Calculated properties

Q: What does DFT (PBE) give for defect chalcopyrite CdGa2Te4?
A: The unit-cell parameter a is 6.265 Å, the c lattice constant is 12.01 Å, the D_calc is 5.371 g/cm3 and the mean nearest-neighbour distance is 2.701 Å.
Measurements on CdGa2Te4 (I-4) find a = 6.093, c = 11.81 Å (defect chalcopyrite, 298 K) and a density of 5.77 g/cm³ (defect chalcopyrite).

Task: estimate the r²SCAN+rVV10 result for LaPt3Ga2 (P6/mmm) (+2% biaxial strain in the (0001) plane).
Answer: atomic volume 18.6 Å³ per atom

Q: What does DFT (PBEsol) give for La2Mn3Ir3Ge4 (#10) (ε_biax = -0.75% in the (001) plane)?
A: The density of states within about 0.4 eV of the Fermi energy is 0.635 states/eV per atom, the spin polarization ratio near the Fermi energy is -45.89 %, the maximum local spin moment is 2.436 μ_B and the average in-plane stress (tensile positive) is -2.115 GPa.

Q: What does r2SCAN meta-GGA give for Ni3Sn3Si (#8)?
A: The formation enthalpy is -0.16 eV per atom.

Q: What does AM05 give for CdHgZn2S4 (Cm)?
A: The electron band mass is 0.12 m0.

Task: estimate the PET-OMat-S (machine-learned potential) result for Ba2CuTe3 (P-6).
Answer: formation enthalpy -0.87 eV per atom

Task: estimate the PET-MAD-S 1.6 (machine-learned potential) result for ordered HgS0.25Se0.5Te0.25 (#156).
Answer: lowest Γ-point phonon frequency excluding acoustic modes (imaginary reported as negative) 19.46 cm⁻¹

Task: estimate the WC result for ordered NiGe0.5Si0.5 (#25) (uniaxially strained by +2% along [100]).
Answer: density of states within about 0.2 eV of the Fermi energy 0.311 states/eV per atom and mean carrier speed at the Fermi energy 5.876 10⁵ m/s

Q: What does DFT (PBEsol) give for SnGeO4 (Pmn21) (+1.5% uniaxial strain along [100])?
A: The direction-averaged hole mass m_h (harmonic mean) is 1.437 m0, the E_strained − E_unstrained is 2.242 meV atom⁻¹ and the tension-positive uniaxial stress is 4.539 GPa.

Task: estimate the PET-OMAD-S (machine-learned potential) result for ScBN2 (#33) (at p = 5 GPa).
Answer: enthalpy difference with respect to the P3m1 structure -485.1 meV atom⁻¹

Q: What does DFT (PBE) give for PtNiCuAl3 (#156) (remark: doubtful: it includes the strain energy of another functional's geometry)?
A: The formation enthalpy is -0.62 eV per atom.

Task: estimate the r2SCAN meta-GGA result for SiMo4Ge7 (Pm) (+3% biaxial strain in the (001) plane).
Answer: longest Mo–neighbour distance in the first coordination sphere 2.847 Å and strain perpendicular to the (001) plane -1.381 %

Task: estimate the PBE+U result for Mn3V2O8 (#64).
Answer: maximum local spin moment 4.580 μ_B
Experiment gives it an ordered moment of 4 μB (for Mn, 3.04 K, neutron powder diffraction).

Task: estimate the DFT (PBE) result for Fe2PtPdNi8 (#10) (ε_biax = +3% in the (001) plane).
Answer: density of states within about 0.4 eV of the Fermi energy 1.127 states/eV per atom, spin polarization ratio near the Fermi energy -60.36 %, maximum local spin moment 2.996 μ_B, E_strained − E_unstrained 20.49 meV atom⁻¹ and average in-plane stress (tensile positive) 9.139 GPa

Q: What does DFT (PBEsol) give for ordered In0.5Al0.5N (#156) (uniaxially strained by -4.5% along [0001])?
A: The E_strained − E_unstrained is 22.58 meV atom⁻¹ and the tension-positive uniaxial stress is -11.70 GPa.

Q: What does r2SCAN meta-GGA give for a two-dimensional crystal of HfSnS2Se2?
A: The EA is 6.20 eV.